Simulation summary

According to r2SCAN+rVV10, O₂₀Sr₅Ta₆ [Cm, no. 8] has an average volume per atom of 13.8 Å^3/atom.

At the HSE06 level, AtCuMn₁₄S₁₄ [I4̄, no. 82] shows a magnetization M of 0.00 Bohr magnetons per atom.

At the HSE06 level, Cu₂ScSe₃TeY [Pm, no. 6] shows an average volume per atom of 24.1 Å^3/atom.

At the r2SCAN, harmonic level, TiO2 [P-1] shows a lowest zone-center optical phonon frequency from r2SCAN (imaginary modes shown as negative) of 38 cm⁻¹, a highest Γ-point phonon frequency without LO-TO splitting (r2SCAN) of 838 cm⁻¹, a minimum r2SCAN phonon frequency at cell-doubling zone-boundary points (negative if imaginary) of 20 cm⁻¹, a r2SCAN imaginary soft-mode frequency (most negative value, 0 if none) of 0 cm⁻¹, a maximum phonon energy ħω_max (r²SCAN) of 838 cm⁻¹ and an average phonon frequency ⟨ω⟩ calculated with r2SCAN of 392 cm⁻¹. Experiment gives TiO2 (rutile, P42/mnm) a highest zone-centre phonon of 826 cm⁻¹ (Raman).

At the HSE06 level, HfO₁₂Sr₄Ti₃ [I4₁/a, no. 88] shows a calculated band-gap energy of 3.81 eV.

At the r²SCAN level, Au₃BFe₂ [P2₁/m, no. 11] (remark: the magnetic order is undecided) shows a largest site-resolved magnetic moment of 2.63 μ_B, a μ0M of 0.74 T, an absolute value of the spin polarization at EF of 41 % and an energy change from FM to the most stable non-FM ordering of 0.0 meV per magnetic atom.

According to r2SCAN+U+rVV10, AgBa₆Ca₂La₆O₃₆W₆ [P1̄, no. 2] has a rigidity modulus of 50 GPa and an elastic modulus (E) of 131 GPa.

At the r2SCAN+rVV10 level, Bi₂KNaTe₄ [R3̄m, no. 166] shows a bulk elastic modulus of 31 GPa.

At the r²SCAN level, Al₁₄BCo₁₆Si [Cmmm, no. 65] shows a bulk elastic modulus of 191 GPa.

According to r²SCAN, Ge₈HfSi₇ [F4̄3m, no. 216] has a ρ of 4.44 g/cc and an E_coh per atom of 4.24 eV per atom.

According to HSEsol, In₃O₇Ta [P1̄, no. 2] has a calculated band-gap energy of 4.27 eV.

According to r²SCAN, Ta4S [P4/nmm] has a formation enthalpy of -0.41 eV per atom.

At the r2SCAN+rVV10 level, Os₂TaZr [Fm3̄m, no. 225] shows a signed distance to the hull of all other phases (positive above) of 76 meV atom⁻¹ and a total density of states (TDOS) at EF of 0.75 per eV per atom.

At the r²SCAN level, GaNi₂Zn [Fm3̄m, no. 225] shows a bulk elastic modulus of 175 GPa.

According to r²SCAN, Ba₂InO₅Y [Ima2, no. 46] has a rigidity modulus of 44 GPa and an elastic modulus (E) of 113 GPa.

At the r²SCAN level, a (120)-oriented surface of ordered Ga₀.₅Al₀.₅N [Pna2₁, no. 33] shows a γ_surf of 2.13 J m⁻².

According to r2SCAN+rVV10, Li₃Se₄Ta [I4̄3m, no. 217] has an average volume per atom of 19.6 Å^3/atom.

At the r²SCAN level, YBCO (Ba2YCu3O7) shows a magnetization M of 0.00 Bohr magnetons per atom.

At the DD-r2SCANH with spin-orbit coupling level, Ba₂Cu₂Se₅Th [C2/m, no. 12] shows a calculated band-gap energy of 1.80 eV.

According to HSE06, KAg2PS4 [I-42m] has a calculated band-gap energy of 2.39 eV. Experimentally, it has an optical gap of 2.92 eV (at an unstated temperature, from a Tauc plot).

According to optB86b-vdW, GeTe [P6₃mc, no. 186] has an average volume per atom of 28.4 Å^3/atom. As measured, GeTe (Fm-3m) has a volume of 26.81 Å³/atom (diffraction).

At the r2SCAN+U+rVV10 level, B₂Co₉O₅₀Si₁₆Ti₃ [P1̄, no. 2] shows a rigidity modulus of 38 GPa and an elastic modulus (E) of 99 GPa.

According to r²SCAN, Ba₁₆GdO₄₀Sc₁₅ [Pm, no. 6] has a ρ of 5.30 g/cc, a signed distance to the hull of all other phases (positive above) of 42 meV atom⁻¹ and an E_coh per atom of 6.32 eV per atom.

According to r²SCAN, Al₆Cu₇InO₁₄ [R3̄, no. 148] has a ρ of 5.39 g/cc, a signed distance to the hull of all other phases (positive above) of 36 meV atom⁻¹ and an E_coh per atom of 5.37 eV per atom.